{"compound": "BiNbO4", "space_group": "P-1", "method": "HSE06 hybrid DFT", "calculated VBM–CBM gap [eV]": 3.85, "experiment": "band gap 3.36 eV (powder, diffuse reflectance)"}
{"compound": "Ge1 Sc1 Te4", "space_group": "Cmc2₁, no. 36", "method": "HSE06+D3", "calculated VBM–CBM gap [eV]": 0.00}
{"compound": "stannite-type Cu₂ZnSiTe₄", "method": "TASK", "calculated VBM–CBM gap [eV]": 0.90, "experiment": "band gap 1.47 eV (tetragonal)"}
{"compound": "Al2 Mg1 Te4", "space_group": "I-4, no. 82", "method": "HSE06 hybrid DFT", "calculated VBM–CBM gap [eV]": 2.93}